1. WMo₂Cr (P4/mmm): PBEsol (remark: without LO-TO splitting) highest Γ-point phonon frequency 262 cm⁻¹
2. CdBeZn₂S₄ (P3m1): r²SCAN (remark: without LO-TO splitting) highest Γ-point phonon frequency 590 cm⁻¹
3. CaRuO₄ (I4₁/a), ε_biax = -0.5% in the (001) plane: PBEsol (remark: without LO-TO splitting) highest Γ-point phonon frequency 822 cm⁻¹
4. Hf₃SSe₂Te₃ (P3m1), -4.5% biaxial (0001) strain at constant perpendicular cell length: r²SCAN+D3(BJ) (remark: without LO-TO splitting) highest Γ-point phonon frequency 314 cm⁻¹
5. RhPdAs (F4̄3m): AM05 (remark: without LO-TO splitting) highest Γ-point phonon frequency 228 cm⁻¹
6. AuCuGa₂O₄ (P6̄m2), under 4 GPa: PBEsol (remark: without LO-TO splitting) highest Γ-point phonon frequency 748 cm⁻¹
7. ordered AlAs₀.₂Sb₀.₈ (I4̄), under 1 GPa: PBEsol (remark: without LO-TO splitting) highest Γ-point phonon frequency 335 cm⁻¹
8. ordered Zr₀.₅Hf₀.₅S₁.₅Te₀.₅ (P3m1), ε_biax = -0.5% in the (0001) plane: rVV10 (remark: without LO-TO splitting) highest Γ-point phonon frequency 314 cm⁻¹
9. LaAgGa₂Al (Imm2): SevenNet-l3i5 (machine-learned potential) (remark: without LO-TO splitting) highest Γ-point phonon frequency 240 cm⁻¹
10. RbAgSnCl₆ (P312), in the CsAgSnCl₆ lattice: PBEsol (remark: without LO-TO splitting) highest Γ-point phonon frequency 284 cm⁻¹
11. KPS (P21/m): PBEsol (remark: without LO-TO splitting) highest Γ-point phonon frequency 548 cm⁻¹
12. BaCu₂O₂ (I4₁/amd), shear strain of +1.5% between the [100] and [001] directions: rigid-ion Morse (force field) (remark: doubtful: it relaxed to a cell whose proportions differ from the given one's by over 8%; without LO-TO splitting) highest Γ-point phonon frequency 671 cm⁻¹
13. In2Ga3As5 (I-4m2): r²SCAN (remark: without LO-TO splitting) highest Γ-point phonon frequency 264 cm⁻¹ [measured: In0.4Ga0.6As (alloy, F-43m): highest zone-centre phonon = 260 cm⁻¹ (far-infrared reflectivity)]
14. Ca₂PbCl₆ (C2/m): r²SCAN+rVV10 (remark: without LO-TO splitting) highest Γ-point phonon frequency 234 cm⁻¹
15. Sc₄BiSb₃Te₄ (I4mm): PBEsol (remark: without LO-TO splitting) highest Γ-point phonon frequency 233 cm⁻¹
16. ordered In₀.₇₅Ga₀.₂₅P₀.₇₅As₀.₂₅ (Cm), ε_biax = +2.4% in the (001) plane: PET-MAD-S 1.6 (machine-learned potential) (remark: without LO-TO splitting) highest Γ-point phonon frequency 328 cm⁻¹
17. B₆C (R3̄m): HSE06 (remark: without LO-TO splitting) highest Γ-point phonon frequency 1242 cm⁻¹
18. Hf₃Fe₂Ni (P4/mmm), +3% axial strain along [100] at fixed cross-section: MACE-MPA-0 (machine-learned potential) (remark: without LO-TO splitting) highest Γ-point phonon frequency 187 cm⁻¹
19. Mo₃GaC₂ (P6₃/mmc): PET-OMAD-S (machine-learned potential) (remark: without LO-TO splitting) highest Γ-point phonon frequency 662 cm⁻¹
20. CaAg₃Ga₂ (Cmmm): PET-OMAD-S (machine-learned potential) (remark: without LO-TO splitting) highest Γ-point phonon frequency 223 cm⁻¹
21. 1T-titanium(IV) sulfide (P3̄m1): LDA (remark: without LO-TO splitting) highest Γ-point phonon frequency 391 cm⁻¹
22. CrMn₂Ga (Fm3̄m), ε_biax = +2.4% in the (001) plane: PBEsol (remark: doubtful; without LO-TO splitting) highest Γ-point phonon frequency 274 cm⁻¹
23. ordered In₀.₆Al₀.₄P₀.₆As₀.₄ (R3m), under 1.5 GPa: PBEsol (remark: without LO-TO splitting) highest Γ-point phonon frequency 440 cm⁻¹
24. ZrPbTe (P4/nmm): PET-OMAD-S (machine-learned potential) (remark: without LO-TO splitting) highest Γ-point phonon frequency 199 cm⁻¹
25. Ge₅Si₂C (Cmm2): GFN1-xTB (tight binding) (remark: without LO-TO splitting) highest Γ-point phonon frequency 564 cm⁻¹
26. GeNb₃C₃Sn (Pmm2), ε_biax = +1.5% in the (001) plane: r²SCAN+rVV10 (remark: without LO-TO splitting) highest Γ-point phonon frequency 649 cm⁻¹
27. Gd2MnFe2 (Immm), at 2.5 GPa: PBEsol (remark: without LO-TO splitting) highest Γ-point phonon frequency 237 cm⁻¹
28. Ti₃ZnGa₃Ge₂ (P6̄2m): MACE-MPA-0 (machine-learned potential) (remark: without LO-TO splitting) highest Γ-point phonon frequency 250 cm⁻¹
29. chalcopyrite copper indium selenide (I4̄2d), ε_biax = +2.4% in the (110) plane: PET-OMat-S (machine-learned potential) (remark: without LO-TO splitting) highest Γ-point phonon frequency 189 cm⁻¹ [measured: unstrained CuInSe2 (I-42d): highest zone-centre phonon = 212 cm⁻¹ (unpolarised far-infrared reflectivity)]
30. L21 FeCo₂Ga, +2.4% biaxial (001) strain at constant perpendicular cell length: r²SCAN (remark: without LO-TO splitting) highest Γ-point phonon frequency 244 cm⁻¹
31. Ba₃MgO (Pm3̄m), ε_biax = -1% in the (001) plane: HSE06 (remark: without LO-TO splitting) highest Γ-point phonon frequency 142 cm⁻¹
32. H₂HgNCl (Pmma), under uniaxial strain of +0.5% in the [010] direction: rVV10 (remark: without LO-TO splitting) highest Γ-point phonon frequency 3236 cm⁻¹